LiPd2Si (Fm-3m) / AM05 / c44: 85.36 GPa / Poisson's ratio from the Hill-averaged bulk and shear moduli: 0.361 / polycrystalline longitudinal elastic wave velocity v_l: 5.247 km s⁻¹ / S-wave velocity of the polycrystalline material: 2.445 km s⁻¹ / Debye temperature (elastic): 351.8 K [experiment: Debye temperature = 230 K (polycrystal, calorimetric, T³ term of the low-temperature heat capacity)]
TiN, -4.5% biaxial strain in (001), no Poisson relaxation / DFT-LDA / average distance from each atom to its closest neighbor: 1.995 Å / minimum distance from N to its nearest neighbors: 1.995 Å / maximum distance from N to its first-shell neighbors: 2.089 Å
Y2Sc4GaN7 (R3m), at the lattice parameters of Y2Sc4InN7 / GGA-PBE / average distance from each atom to its closest neighbor: 2.314 Å / average of the 6 shortest interatomic distances from the Ga site: 2.259 Å
Hg11Ga4P4Cl16 (C2/m) / r2SCAN+D4 / calculated band gap: 2.5 eV
AlB3N4 (Imm2), under an applied pressure of 6 GPa / HSE06@PBE / calculated lowest direct bandgap: 4.657 eV
Al4P2AsSb (R3m) / PET-OMat-S (machine-learned potential) / c44: 32.32 GPa / Poisson's ratio from the Hill-averaged bulk and shear moduli: 0.267 / estimated Vickers hardness (empirical correlation): 5.462 GPa / polycrystalline longitudinal elastic wave velocity v_l: 5.946 km s⁻¹ / S-wave velocity of the polycrystalline material: 3.351 km s⁻¹ / Debye temperature (elastic): 386.8 K
YInGa2N4 (Pmmm) / GGA-PBEsol / cell length a: 3.226 Å / cell length b: 4.594 Å / lattice parameter c: 6.352 Å / volumetric mass density: 7.040 g cm⁻³ / average distance from each atom to its closest neighbor: 2.253 Å / minimum distance from Y to its nearest neighbors: 2.295 Å
Tl (P63/mmc) / DFT-LDA / mean atomic volume: 27 Å³/atom [experiment: volume = 28.57 Å³/atom (297 K, diffraction)]
MgNiTi2O6 (R3), -1% biaxial strain in the (0001) plane / GGA-PBEsol / cell length a: 4.970 Å / lattice parameter c: 13.87 Å / volumetric mass density: 4.614 g cm⁻³ / average distance from each atom to its closest neighbor: 1.891 Å / minimum distance from Ti to its nearest neighbors: 1.857 Å / maximum distance from Ti to its first-shell neighbors: 2.092 Å
In8P5As3 (Pm) / GFN1-xTB (tight binding) (remark: without LO-TO splitting) / ω_max(Γ): 341 1/cm
MgPtMnO4 (Imma), spins ferromagnetic / r2SCAN meta-GGA / maximum site-projected spin moment: 3.709 μB
Al2PAs (P3m1), -2.4% uniaxial strain along [0001] / GW (G₀W₀@PBE) / calculated band gap: 2.3 eV
Sc2InN3 (P-3m1), +1.2% (0001) biaxial strain / PET-MAD-S 1.6 (machine-learned potential) (remark: without LO-TO splitting) / ω_max(Γ): 635 1/cm
KLaTiO4 (P4/nmm) / DFT-LDA / electron band mass: 0.78 m_0
Pb2ZrTiO6 (I4/m), -1.5% biaxial strain in the (001) plane / GGA-PBE / mean atomic volume: 13 Å³/atom
Pb2SeTe (Cm) / PET-OMat-S (machine-learned potential) / mean atomic volume: 33 Å³/atom
GeSi3C6 (Cm) / r2SCAN meta-GGA / mean atomic volume: 10 Å³/atom
Al2NCl (P3m1) / rVV10 (remark: doubtful) / density of states within about 0.4 eV of the Fermi energy: 0.104 states/eV per atom
CuAu-type InGaP2, -0.75% [110] uniaxial strain / TASK / calculated band gap: 2.1 eV [experiment: unstrained Ga0.5In0.5P (alloy, F-43m): band gap = 1.9 eV (298 K, direct, random alloy (disordered Ga/In))]
SiGe (Pmma), +3% (010) biaxial strain / AM05 / minimum optical phonon frequency ω_min at the Γ point (imaginary modes negative): 107.2 1/cm
GeSi3 (R3m) / GW (G₀W₀@PBE) / calculated lowest direct bandgap: 1.793 eV
Y2Sc3N5 (R-3m) / PET-OMat-S+D3(BJ) (machine-learned potential) / mean atomic volume: 12 Å³/atom
SrAgAs (P63/mmc), -1.2% [1-100] uniaxial strain / DFT-LDA / average lateral strain: 0.392 %
Li4Mn4PAs3 (P4mm) / GGA-PBEsol / volumetric mass density: 4.629 g cm⁻³ / average distance from each atom to its closest neighbor: 2.477 Å / cell length a: 3.789 Å / lattice parameter c: 12.58 Å / mean first-shell distance at the Li site: 2.894 Å